| Formula | Space group | Method | Volume [Å³ per atom] | measured |
|---|---|---|---|---|
| orthorhombic MnBaO$_{2}$ | Ima2 | DFT-r2SCAN | 17.1 | - |
| tetragonal Ac$_{2}$CaS$_{4}$ | I$\bar{4}$2d | DFT-r2SCAN | 25.5 | - |
| hexagonal InPtCe | P$\bar{6}$2m | DFT-PBE | 23.0 | - |
| ScPd | Pm-3m | DFT-r2SCAN | 17.9 | volume = 17.69 Å³/atom (diffraction) |
| monoclinic Cu$_{2}$La$_{2}$O$_{5}$ | C2/c | DFT-r2SCAN | 13.3 | Cu2La2O5 (Pbam): volume = 12.52 Å³/atom (296 K, diffraction) |
| orthorhombic PbTlF$_{3}$ | Pna2$_{1}$ | r2SCAN+rVV10 | 19.1 | - |
| orthorhombic KNaPdO2 | No. 44 | r2SCAN+rVV10 | 14.5 | - |
| gamma-Mg$_{2}$SiO$_{4}$ | - | DFT-r2SCAN | 9.4 | volume = 9.36 Å³/atom (diffraction) |
| Fr2KYCl6 | C2/m | r2SCAN0 | 35.2 | - |
| half-Heusler AlLiGe | - | DFT-PBE | 18.4 | volume = 17.81 Å³/atom (293 K, diffraction) |
| tetragonal VRb$_{2}$F$_{6}$ | I4/mmm | DFT-PBE | 18.8 | - |
| tetragonal YB$_{3}$ | P4/mbm | DFT-PBE | 11.6 | - |
| BaCaTi2O5 | P4/mmm | r2SCAN+U | 12.9 | - |
| cubic BiPtSc | F$\bar{4}$3m | r2SCAN+D4 | 22.5 | - |
| orthorhombic BeKF$_{3}$ | Pnma | r2SCAN+rVV10 | 13.9 | - |
| Ba2LuTaO6 | Fm-3m | r2SCANh | 14.7 | - |